Within HSE06@PBE, the trigonal Ga₂AlP₃ (112̄0) surface (P3m1) (5.8-Å-thick slab) is found to have a calculated minimum vertical band gap of 1.333 eV. Within HSE06, the orthorhombic Al₂CO (100) surface (Ima2) (7.9-Å-thick slab) is found to have a calculated minimum vertical band gap of 1.221 eV. The (100) surface of B3Al2As5 (C2) (12.4 Å film) was studied in r2SCAN, where its calculated minimum vertical band gap equals 1.085 eV. As measured, bulk BaSe (NaCl type, Fm-3m) has a smallest direct gap of 3.66 eV (single crystal, 2 K, direct gap at X point). Within PBE+D3, the (001) surface of rock-salt BaSe (Fm-3m) (10.0 Å film) is found to have a calculated minimum vertical band gap of 2.012 eV. the orthorhombic GeSc₂SeTe₃ (010) surface (Imm2) (5.7-Å-thick slab) was studied in r2SCAN, where its calculated minimum vertical band gap equals 1.047 eV. In experiments on bulk AlSb (F-43m), the smallest direct gap is 2.3 eV (300 K). Within HSE06@PBE, the (110) surface of AlSb (F-43m) (6.6 Å film) is found to have a calculated minimum vertical band gap of 1.072 eV. Experiment gives InTe (P63/mmc) a band gap of 2.1 eV (film, 1 layer, scanning tunnelling spectroscopy). Within HSE06, a nanosheet of rhombohedral InTe (R3m) (2 ML) is found to have a calculated minimum vertical band gap of 1.684 eV. the trigonal InGaPSb (112̄0) surface (P3m1) (8.4-Å-thick slab) was studied in PBEsol, where its calculated minimum vertical band gap equals 1.030 eV. Within r2SCAN, the (11-20) surface of wurtzite SiGe (P63mc) (7.8 Å film, hydrogen-capped) is found to have a calculated minimum vertical band gap of 2.429 eV. Within r2SCAN, monoclinic WMoO₆ (Pm) is found to have a calculated minimum vertical band gap of 2.680 eV. cubic NaBiSe₂ (Fd3̄m) was studied in PBE, where its calculated minimum vertical band gap equals 1.546 eV. monoclinic AlPO₄ (P2₁) was studied in PBEsol, where its calculated minimum vertical band gap equals 5.535 eV. In experiments on TlPbI3 (Cmcm), the band gap is 2.25 eV (single crystal). Within PBEsol, orthorhombic TlPbI₃ (Cmcm) is found to have a calculated minimum vertical band gap of 1.951 eV. Within PBE0@PBE, the monoclinic InGa₃P₄ (010) surface (Cm) (5.9-Å-thick slab) is found to have a calculated minimum vertical band gap of 2.020 eV. Within r2SCAN, a (0001)-oriented slab of Al₂O₃ (~13 Å thick) is found to have a calculated minimum vertical band gap of 5.694 eV. monoclinic BaGa₂As₂ (P2₁/c) was studied in HSE06@PBE, where its calculated minimum vertical band gap equals 1.881 eV.